DFT results

## hexagonal CuSe
LAK results
V/N: 21.2 Å³ per atom
expt.: volume = 19.31 Å³/atom (diffraction)

## CrF2 (chromium fluoride) (P21/c)
PBE+U results
V/N: 13.9 Å³ per atom
expt.: volume = 12.96 Å³/atom (diffraction)

## CsCu2I3 (cesium copper iodide) (Cmcm)
rVV10 results
V/N: 34.9 Å³ per atom
expt.: volume = 35.30 Å³/atom (diffraction)

## K2ZnSn2Se6 (potassium zinc tin selenide) (P4/ncc)
PBE0 results
V/N: 31.6 Å³ per atom
expt.: volume = 29.55 Å³/atom (293 K, diffraction)

## rutile IrO2
DFT-PBEsol results
V/N: 10.5 Å³ per atom
expt.: volume = 10.68 Å³/atom (diffraction)

## Zn2Te3O8 (C2/c)
r2SCAN+D4 results
V/N: 14.5 Å³ per atom
expt.: volume = 14.82 Å³/atom (diffraction)

## SrBi2O6 (strontium bismuth oxide) (P-31m)
SCAN results
V/N: 15.9 Å³ per atom
expt.: volume = 15.77 Å³/atom (diffraction)

## Laves phase Bi2Cs
AM05 results
V/N: 37.5 Å³ per atom

## Cu-Ni-Sn compound Cu2NiSn (Fm-3m)
r2SCAN+rVV10 results
V/N: 13.3 Å³ per atom
expt.: volume = 13.26 Å³/atom (diffraction)

## Ta2NiS5 (tantalum nickel sulfide) (Cmcm)
AM05 results
remark: it relaxed far from the starting structure
V/N: 32.6 Å³ per atom

## SnGa2GeS6 (Fdd2)
vdW-DF2 results
V/N: 26.6 Å³ per atom
expt.: volume = 23.79 Å³/atom (298 K, diffraction)

## Zr-Ir-Sn compound ZrIrSn (P-62c)
r2SCAN0 results
V/N: 18.9 Å³ per atom
expt.: ZrIrSn (P-62m): volume = 18.88 Å³/atom (diffraction)

## rock-salt GdN
optB86b-vdW results
V/N: 15.2 Å³ per atom
expt.: volume = 15.62 Å³/atom (diffraction)

## Dy2O3 (Ia-3)
MS2 results
V/N: 14.7 Å³ per atom
expt.: volume = 15.01 Å³/atom (diffraction)

## α-W
AM05 results
V/N: 15.6 Å³ per atom
expt.: volume = 15.85 Å³/atom (diffraction)

## L12 AlNi3
DFT-PBEsol results
V/N: 10.9 Å³ per atom

## Tl4Ta2S11 (thallium tantalum sulfide) (P-1)
revPBE results
remark: it relaxed far from the starting structure
V/N: 34.1 Å³ per atom
expt.: volume = 25.74 Å³/atom (diffraction)

## RbTiO(PO4) (Pna21)
AM05 results
V/N: 14.1 Å³ per atom
expt.: volume = 14.00 Å³/atom (diffraction)

## Th3N4 (thorium nitride) (R-3m)
PBE0 results
V/N: 16.8 Å³ per atom
expt.: volume = 16.94 Å³/atom (diffraction)

## Zr-Pb compound Zr5Pb3 (P63/mcm)
vdW-DF3-opt2 results
V/N: 23.3 Å³ per atom
expt.: volume = 23.04 Å³/atom (diffraction)

## P2Se5 (P21/c)
optB88-vdW results
V/N: 26.8 Å³ per atom
expt.: volume = 26.97 Å³/atom (295 K, diffraction)

## Ag2KPS4 (I-42m)
revPBE+D3 results
V/N: 21.4 Å³ per atom
expt.: volume = 22.56 Å³/atom (diffraction)

## IrSb3 (iridium antimonide) (Im-3)
PBE0 results
V/N: 24.9 Å³ per atom
expt.: volume = 24.76 Å³/atom (diffraction)

## vacancy-ordered double perovskite Cs2TeBr6 (Fm-3m)
r2SCAN+rVV10 results
V/N: 35.6 Å³ per atom
expt.: volume = 35.71 Å³/atom (diffraction)